DFT results

| Crystal | Symmetry | Case | Functional | Remark | Result | measured |
|---|---|---|---|---|---|---|
| Ga4PAsSb2 | Pm | - | GGA-PBE | - | bulk modulus 54 GPa | - |
| Cu2CoTi | #99 | (001) in-plane biaxial strain of +1.5%, no out-of-plane cell relaxation | LDA | - | density of states at the Fermi level 0.482 states/eV per atom; mean Fermi velocity 3.413 10⁵ m/s | - |
| TiZr2Sr3O9 | #65 | - | GGA-PBEsol | - | transverse speed of sound in a polycrystal 3.747 km/s; elastic Debye temperature 525.5 K | - |
| MgO | #225 | - | GGA-PBEsol | - | transverse speed of sound in a polycrystal 5.963 km/s; elastic Debye temperature 929.8 K | transverse speed of sound = 6.041 km/s (periclase, single crystal, 298 K, isotropic average from single-crystal data), Debye temperature = 942 K (periclase, 298 K, from elastic constants, from room-temperature elastic data) |
| Ru2Ge | #194 | at a pressure of 4.5 GPa | GGA-PBEsol | - | density of states within about 0.2 eV of the Fermi level 1.366 states/eV per atom; spin polarisation near the Fermi level -28.59 %; largest spin moment on one atom 0.469 μB | - |
| Y6ScAlN8 | C2/m | +1% biaxial strain in the (001) plane | PET-MAD-S 1.6+D3(BJ) (machine-learned potential) | - | volume 13.6 Å³ per atom | - |
| Ni2CuSn | Fm-3m | - | GGA-PBEsol | - | density of states within about 0.2 eV of the Fermi level 0.533 states/eV per atom; mean Fermi velocity 6.305 10⁵ m/s | - |
| berlinite-type GaPO4 | - | at a pressure of 8 GPa | LDA | - | lattice constant a 4.539 Å; lattice constant c 10.71 Å; density 4.293 g/cm³; mean distance to the nearest neighbour 1.574 Å; shortest distance from O to its first shell of neighbours 1.530 Å; longest distance from O to its first shell of neighbours 1.532 Å | GaPO4 (P3121) at ambient pressure: a = 4.92 Å (powder, X-ray diffraction); GaPO4 (α-quartz homeotype, P3121) at ambient pressure: density = 3.57 g/cm³ (single crystal, 298 K) |
| Ni5CoO6 | #164 | +1.2% biaxial strain parallel to (0001) | GGA-PBEsol | - | volume 8.9 Å³ per atom | - |
| cubic ZrSrO3 | #221 | - | GW (G0W0 from LDA) | - | calculated smallest direct gap 5.541 eV | - |
| wurtzite LiF | P63mc | - | r²SCAN+D3(BJ) | - | energy of formation -3.12 eV per atom | LiF (Fm-3m): formation enthalpy = -147.45 kcal/mol (single crystal, 298.15 K) |
| ordered KMgP0.5Sb0.5 | #156 | - | PET-MAD-S 1.6 (machine-learned potential) | - | bulk modulus 23 GPa | - |
| Sn2InCu3Ag2 | #6 | at a pressure of 1.5 GPa | r²SCAN | - | density of states within about 0.2 eV of the Fermi level 0.322 states/eV per atom | - |
| C11b CuHf2 | - | +1.6% biaxial strain parallel to (001) | vdW-DF-C09 | - | volume 18.3 Å³ per atom | unstrained CuHf2 (I4/mmm): volume = 18.64 Å³/atom (diffraction) |
| Mn2SrAs2 | #164 | (0001) in-plane biaxial strain of +2%, no out-of-plane cell relaxation | GGA-PBEsol | not the ground state | density of states within about 0.2 eV of the Fermi level 0.869 states/eV per atom; spin polarisation near the Fermi level -29.81 %; largest spin moment on one atom 2.561 μB; energy relative to the unstrained cell 6.269 meV/atom; mean in-plane stress, positive in tension 2.584 GPa | unstrained Mn2SrAs2 (trigonal CaAl2Si2-type, P-3m1): ordered moment = 3.6 μB (for Mn, neutron diffraction) |
| Li8GeO6 | #185 | - | LDA | - | bulk modulus 88 GPa | - |